Simulation summary

According to r²SCAN, the cadmium gallium sulfide CdGa4S7 (C2/c, #15) (remark: doubtful) has a harmonic average of the effective mass of holes over crystal directions of 0.833 m_0. At the GGA-PBEsol level, intermetallic Ta3Nb2Ru3 (Cmmm, #65) shows a theoretical band-gap energy of 0.00 eV. According to HSE, marcasite FeS2 (-1.2% uniaxial strain along [010]) has a theoretical band-gap energy of 2.23 eV. At the PET-OMat-S (machine-learned potential) level, intermetallic Mn2Fe5Pt (P4mm, #99) shows a G_VRH of 64.69 GPa, a Young's modulus (Voigt–Reuss–Hill average) of 163.9 GPa, an elastic stiffness constant C11 of 174.4 GPa, an elastic stiffness constant C12 of 81.00 GPa, an elastic stiffness constant C13 of 99.37 GPa and an elastic stiffness constant C33 of 148.1 GPa. At the LDA level, ordered SnS1.25Se0.5Te0.25 (P3m1, #156) (remark: doubtful: it includes the strain energy of another functional's geometry) shows a ΔH_f of -0.42 eV/atom. At the GGA-PBEsol level, Sc3Sb2Te (P-3m1, #164) (on the lattice of Y3Sb2Te) shows an elastic stiffness constant C33 of 65.67 GPa, an elastic stiffness constant C44 of 28.00 GPa, a Poisson's ratio (Voigt–Reuss–Hill average) of 0.192, a polycrystalline P-wave velocity of 3.764 km/s, a v_t (polycrystal) of 2.323 km/s and a Debye temperature from elastic constants of 249.7 K. At the r2SCAN+SOC level, the yttrium ruthenium boride YRu12B6 (R-3m, #166) shows a ΔH_f of -0.25 eV/atom. According to r²SCAN, intermetallic NiPd5 (C2/m, #12) has a density of 11.35 g/cm³, an average nearest-neighbor distance ⟨d_NN⟩ of 2.709 Å, a lattice parameter a of 4.725 Å, a unit cell dimension b of 8.213 Å, a unit-cell parameter c of 4.720 Å and a β angle of the conventional unit cell of 109.3 °. According to r²SCAN, ordered Hf0.5Ti0.5CrN (Pm, #6) (remark: doubtful) has an average volume per atom of 11.8 Å^3/atom. At the HSE level, HMnOF (Cmc21) shows a theoretical band-gap energy of 3.88 eV. At the r2SCAN+D3(BJ) level, C20H10N4O2 (P-1) shows a maximum distance from H to its first-shell neighbors of 1.084 Å. According to GFN1-xTB (tight binding), InAl4P4N (Imm2, #44) has a Debye temperature from elastic constants of 402.5 K. According to PET-OMat-S (machine-learned potential), the palladium tin antimonide Pd2SnSb (Amm2, #38) has a bulk modulus B_0 of 98 GPa. At the HSE level, Cr3HfCN3 (P4/mmm, #123) shows an average volume per atom of 10.0 Å^3/atom. At the rMS-RPBEl level, CGeSi (P-3m1, #164) shows a density of states within about 0.2 eV of the Fermi energy of 0.144 states/eV per atom. According to PET-OMAD-S (machine-learned potential), B11 TiAg (P4/nmm) (-1.6% uniaxial strain along [110]) has an average volume per atom of 16.5 Å^3/atom. When unstrained TiAg (P4/mmm) is measured, the volume is 17.17 Å³/atom (diffraction). According to r²SCAN, the barium scandium oxide Ba2Sc2O5 (C2/m, #12) has an average volume per atom of 16.6 Å^3/atom. According to vdW-DF2, intermetallic CrPt5 (P4/mmm, #123) has a theoretical band-gap energy of 0.00 eV. At the r2SCANh level, BaSi7P10 (P1, #1) shows a theoretical lowest direct bandgap of 1.585 eV. According to r2SCAN+D3(BJ), C34H26 (P-1, #2) (at 1.5 GPa) has a lowest ω_opt(Γ) (< 0 if imaginary) of 73.04 1/cm. According to r²SCAN, the sodium strontium selenide Na2SrSe2 (P-3m1, #164) has a harmonic average of the effective mass of holes over crystal directions of 0.759 m_0, a G_VRH of 20.73 GPa, a Young's modulus (Voigt–Reuss–Hill average) of 51.74 GPa, an elastic stiffness constant C11 of 61.58 GPa and an elastic stiffness constant C12 of 21.57 GPa. According to GGA-PBEsol, the potassium aluminum phosphide K3AlP2 (C2/c, #15) has a bulk modulus B_0 of 15 GPa. At the optPBE-vdW level, intermetallic ZrIrAl (P-62m, #189) shows a density of states within about 0.2 eV of the Fermi energy of 0.565 states/eV per atom. At the GGA-PBEsol level, intermetallic V5Ir (Cmmm, #65) shows a R at 589 nm of 61.61 %, an index of refraction at 589 nm of 3.490 and an index of refraction at 193 nm of 1.052. According to r²SCAN, WV2O6 (P42/mnm) (-0.75% uniaxial strain along [100]) has a density of states within about 0.4 eV of the Fermi energy of 0.369 states/eV per atom, an electron spin polarization in an energy window around E_F of 99.19 %, a maximum atom-resolved spin moment of 1.565 μB, a strain-induced change in total energy of 0.252 meV per atom and a uniaxial stress (+ tensile, − compressive) of -1.147 GPa. Measurements on unstrained WV2O6 (P42/mnm) find an ordered moment of 0.9 μB (for V, neutron powder diffraction). At the EAM (force field) level, intermetallic TaCo2 (Fd-3m, #227) (+0.75% biaxial strain in the (001) plane) shows a strain-induced change in total energy of 1.090 meV per atom and an average of the two in-plane principal stresses (tension taken as positive) of 1.769 GPa. According to GGA-PBEsol, the titanium tantalum chromium germanide Ti4TaCrGe4 (P3m1, #156) has an average volume per atom of 17.6 Å^3/atom. According to MACE-MPA-0 (machine-learned potential), AgGa2PSe2 (I-4m2, #119) has an average volume per atom of 24.1 Å^3/atom. According to PET-OMat-S (machine-learned potential), ordered Hf0.5Ti1.5CN (R-3m, #166) (remark: without LO-TO splitting) has a maximum zone-center phonon frequency (no LO-TO splitting) of 703 1/cm. At the GGA-PBEsol level, B2PAs (I-42d, #122) (+0.8% uniaxial strain along [001]) shows an average volume per atom of 12.6 Å^3/atom. At the LDA level, Cr4WC4N (R-3m) (remark: doubtful: it includes the strain energy of another functional's geometry) shows a ΔH_f of -0.03 eV/atom. At the GGA-PBEsol level, the strontium molybdenum tungsten sulfide SrMoWS6 (C2, #5) shows an average volume per atom of 22.9 Å^3/atom.